Computed values

Crystal	Space group	Case	Functional	Remark	Result	experimental value
Pd3Ni4Ge4Si	I4mm	+2% (001) biaxial strain, out-of-plane dimension fixed	DFT-r2SCAN	-	mean nearest-neighbour (NN) spacing 2.431 Å; smallest first-neighbour distance of palladium 2.415 Å; maximum distance from Pd to its first-shell neighbors 2.780 Å	-
LiCo2O4	Imma	-	DFT-PBE	-	mean density of states in a window of roughly ±0.4 eV centred on E_F 0.548 states/eV per atom; maximum local spin moment 2.417 μB	-
L12 Ni3Si	-	biaxial ε_∥ = +2.4%, (111) plane	GFN1-xTB (tight binding)	-	volume 13 Å³/atom	-
Ga5AlN6	Cm	-2.4% biaxial strain in the (001) plane	SevenNet-l3i5 (machine-learned potential)	-	volume 11 Å³/atom	-
CdSnS3	-	freestanding sheet, biaxial in-plane strain ε = +1.5%	DFT-PBEsol	doubtful	E_vac − E_F 6.6 eV	-
TiSi2N4	Pm	at p = 10 GPa	GFN1-xTB (tight binding)	doubtful: it relaxed to a cell whose proportions differ from the given one's by over 8%	volume 10 Å³/atom	-
TiAlN2	P-4m2	-	DFT-PBE	-	lattice constant a 3.194 Å; lattice constant c 4.518 Å; crystal density 3.705 g/cm³; mean nearest-neighbour (NN) spacing 1.943 Å	-
CsCl-type RhIn	Pm-3m	-	DFT-PBE	-	mean density of states in a window of roughly ±0.2 eV centred on E_F 0.589 states/eV per atom; avg. Fermi velocity v_F 3.942 10⁵ m/s; Drude ħω_p (rms average over x, y and z) 4.809 eV; directionally averaged resistivity–mean free path product 12.22 10⁻¹⁶ Ω m²	-
NbSSe	P-3m1	P-3m1 ordered phase, 15% dissimilar pairs	PET-OMat-S (machine-learned potential)	doubtful: it includes the strain energy of another functional's geometry	enthalpy of formation -0.9 eV atom⁻¹	-
γ-HAlO2	Cmc21	+1.6% (010) biaxial strain, out-of-plane dimension fixed	PBE+D3(BJ)	-	ε(0) 8	-
ordered Si0.5Ge0.5	C2/m	-	HSE06@PBE	-	calculated lowest direct band-gap energy E_dir 1.442 eV	-
wurtzite MgO	-	+0.8% [11-20] uniaxial strain	MACE-MPA-0 (machine-learned potential)	-	volume 12 Å³/atom	unstrained MgO (Fm-3m): volume 9.34 Å³/atom (296 K, diffraction)
TeMoO6	P4/mbm	at 20 GPa	HSE06@PBE	-	calculated lowest direct band-gap energy E_dir 2.364 eV	-
FeNi	P4/mmm	on the lattice of FePt	PBE+rVV10L	-	magnetization M 1.8 μ_B/atom	unstrained Fe0.5Ni0.5 (alloy, Fm-3m): saturation moment per atom 1.69 μB (experimental value quoted from Swartzendruber et al.)
R8 Ge	-	biaxial ε_∥ = +1.6%, (0001) plane	GFN1-xTB (tight binding)	doubtful: the average over energy may be far from the value at the Fermi level itself, and can even change the other way	mean density of states in a window of roughly ±0.2 eV centred on E_F 0.087 states/eV per atom	-
hexagonal GeSb4Te7	-	biaxial ε_∥ = +1.2%, (0001) plane	HSE06@PBE	doubtful: the step to a band edge, which was taken from another method's bands, may not hold here	calculated lowest direct band-gap energy E_dir 0.248 eV	-